At the r2SCAN meta-GGA level, ordered Zn0.25Cd0.75S (Cm, monoclinic) (P1 configuration, 46% heteroatomic pairs) shows an energy relative to the ordered Cm structure of -6.744 meV per atom.
At the SCAN level, TaRu2N3 (P-3m1, trigonal) (at 9 GPa) (remark: doubtful) shows a near-Fermi-level density of states (DOS, window half-width ≈ 0.2 eV) of 0.176 states/eV per atom.
According to PET-MAD-S 1.6 (machine-learned potential), TaNb5AsP5 (Cm, monoclinic) has an E_f of -1.04 eV atom⁻¹.
At the DFT (PBE) level, Hf2RuNi (P4/mmm, tetragonal) shows an E_f of -0.58 eV atom⁻¹.
According to PBE+D3(BJ), VSSe (P-6m2, hexagonal) has a crystal density of 5.043 g/cc, a mean nearest-neighbour (NN) spacing of 2.413 Å, a cell length a of 3.216 Å, a c-axis length of 11.91 Å and an average distance from the V site to its 6 nearest neighbors of 2.413 Å.
At the SCAN level, W3GeSi5 (Fmm2, orthorhombic) (at 4 GPa) (remark: doubtful: the average over energy may be far from the value at the Fermi level itself, and can even change the other way) shows a near-Fermi-level density of states (DOS, window half-width ≈ 0.2 eV) of 0.067 states/eV per atom.
According to DFT (PBE), Lu6AuCd (Pm-3) (at 2 GPa) has an atomic volume of 25.0 Å³/atom.
According to r²SCAN+rVV10, fergusonite yttrium orthoniobate (remark: doubtful) has an electron effective mass m* of 1.49 m₀.
According to PW91, Bi5Sb3 (R3m, rhombohedral) has an atomic volume of 35.2 Å³/atom.
At the DFT-LDA level, a two-dimensional crystal of WHfTe4 (in the WMoTe4 lattice) shows an E_vac − EF of 5.01 eV.
According to DFT (PBE), ilmenite-type manganese metagermanate has a maximum local spin moment of 4.796 Bohr magnetons. In experiments on it, the ordered moment is 4.6 μB (for Mn, 4.2 K, time-of-flight neutron powder diffraction).
According to SCAN, Li2CoGeO4 (P2/m, monoclinic) (ε_[010] = +2%, uniaxial) has a maximum local spin moment of 2.643 Bohr magnetons.
According to DFT-LDA, rock-salt indium mononitride (ε_[001] = +0.75%, uniaxial) (remark: doubtful: the result may owe much to the strain of another method's geometry) has a near-Fermi-level density of states (DOS, window half-width ≈ 0.2 eV) of 0.040 states/eV per atom.
According to DFT-LDA, WNbS4 (P-3m1, trigonal) (remark: doubtful) has a near-Fermi-level density of states (DOS, window half-width ≈ 0.4 eV) of 0.350 states/eV per atom.
At the PET-OMAD-S (machine-learned potential) level, Ta2GeC (Immm) shows a lowest ω_opt(Γ) (< 0 if imaginary) of 125.5 cm^-1.
At the DFT (PBEsol) level, Hf2NbO6 (P-3m1) (+3% biaxial strain in the (0001) plane) shows an atomic volume of 10.6 Å³/atom.